Calculated properties

With r2SCAN+SOC, we obtain for ZrMo6S8 in No. 148 a SOC-corrected r2SCAN band gap of 0.28 eV.
With r2SCAN+SOC, we obtain for Hg3BeTe4 in I-42m a SOC-corrected r2SCAN band gap of 0.22 eV.
With r2SCAN+SOC, we obtain for Cu2Ga2TeS3 in No. 5 a SOC-corrected r2SCAN band gap of 0.96 eV.
Calculations on C10H20N2O8 in Pc with r2SCAN+SOC yield a SOC-corrected r2SCAN band gap of 5.24 eV.
Calculations on CuAl3As2Se2 in P-4m2 with r2SCAN+SOC yield a SOC-corrected r2SCAN band gap of 1.37 eV.
Calculations on TlZnSbCl6 in P312 with r2SCAN+SOC yield a SOC-corrected r2SCAN band gap of 3.07 eV.
Calculations on smirnite (Bi2O2(TeO3)) with r2SCAN+SOC yield a SOC-corrected r2SCAN band gap of 2.44 eV. Experiment gives Bi2O2(TeO3) (Aem2) a band gap of 3.21 eV.
With r2SCAN+SOC, we obtain for NaCO2Cl in C2/m a SOC-corrected r2SCAN band gap of 5.26 eV.